{"formula": "Rb2Te3", "sg": "Pnma", "xc": "r²SCAN", "average volume per atom [Å3/atom]": 42, "measured": "volume = 40.83 Å³/atom (diffraction)"}
{"formula": "SrZnO2", "sg": "Pnma", "xc": "HSE", "heat of formation [eV per atom]": -2.2}
{"formula": "LiVN2", "sg": "I-42d", "xc": "r²SCAN+rVV10", "net magnetization [μB per atom]": 0.0}
{"formula": "SrPd2As2", "sg": "I4/mmm", "xc": "r²SCAN+rVV10", "electric field gradient V_zz at the As site [10²¹ V/m²]": 13.82, "field-gradient asymmetry (V_xx − V_yy)/V_zz at the As nucleus": 0.00, "⁷⁵As NQR frequency [MHz]": 52.0, "nuclear quadrupole coupling constant (NQCC) of ⁷⁵As [MHz]": 104.0}
{"formula": "LiNiRuGe", "sg": "P42/mmc", "xc": "r²SCAN", "density ρ [g cm⁻³]": 8.35, "formation energy with respect to competing phases [meV per atom]": -2, "energy of cohesion [eV per atom]": 4.39, "DOS at E_F [per eV per atom]": 0.35}
{"formula": "LiLuO2", "sg": "I41/amd", "xc": "r²SCAN", "electronic contribution to the dielectric constant": 3.65, "lowest optic-mode frequency ω_opt,min [cm⁻¹]": 121, "maximum zone-center phonon frequency with LO-TO splitting [cm⁻¹]": 690, "Li vibrational wavenumber (in phase with its own images) [cm⁻¹]": 290}
{"formula": "BaCu2Ge2O7", "sg": "Pnma", "xc": "HSE", "E_g^HSE06 [eV]": 4.11}
{"formula": "BaCaOsH6", "sg": "F-43m", "xc": "GGA-PBE", "density ρ [g cm⁻³]": 5.38, "formation energy with respect to competing phases [meV per atom]": 47, "energy of cohesion [eV per atom]": 3.39}
{"formula": "KNb3O7", "sg": "Pmmm", "xc": "GGA-PBEsol", "net magnetization [μB per atom]": 0.0}
{"formula": "Rb2PbSnBr6", "sg": "Fm-3m", "xc": "r²SCAN+rVV10", "electron effective mass for density of states calculations [mₑ]": 0.80, "electron effective mass in the lightest direction [mₑ]": 0.25, "effective electron mass m_n* in the direction of largest mass [mₑ]": 0.25, "energy of the next band above the CBM at the same k-point, relative to the CBM [eV]": 0.00, "valence-band DOS effective mass [mₑ]": 0.10, "hole effective mass in the lightest direction [mₑ]": 0.11}
{"formula": "Na2Be4O5", "sg": "Cm", "xc": "r²SCAN", "average volume per atom [Å3/atom]": 10}
{"formula": "AuAlGeSe4", "sg": "I-4", "xc": "HSE", "calculated lowest direct bandgap [eV]": 1.99, "calculated E_gap with SO coupling [eV]": 1.89}
{"formula": "NiPdH2", "sg": "Fdd2", "xc": "r²SCAN", "heat of formation [eV per atom]": 0.0}
{"formula": "L11 PtCu", "sg": "R-3m", "xc": "linear response in r²SCAN", "electron-phonon coupling constant λ": 0.16}
{"formula": "hexagonal GeO2", "xc": "r²SCAN", "electron effective mass for density of states calculations [mₑ]": 0.418, "electron effective mass in the lightest direction [mₑ]": 0.396, "effective electron mass m_n* in the direction of largest mass [mₑ]": 0.439, "minimum same-k energy spacing from the lowest conduction band to the next near the conduction band minimum [eV]": 4.29, "valence-band DOS effective mass [mₑ]": 24.047, "hole effective mass in the lightest direction [mₑ]": 4.439}
{"formula": "LiTl2ScCl6", "sg": "Fm-3m", "xc": "r²SCAN+rVV10", "density ρ [g cm⁻³]": 4.58, "formation energy with respect to competing phases [meV per atom]": -9, "energy of cohesion [eV per atom]": 3.80, "measured": "LiTl2ScCl6 (phase not stated): density = 4.43 g/cm³ (single crystal, undoped)"}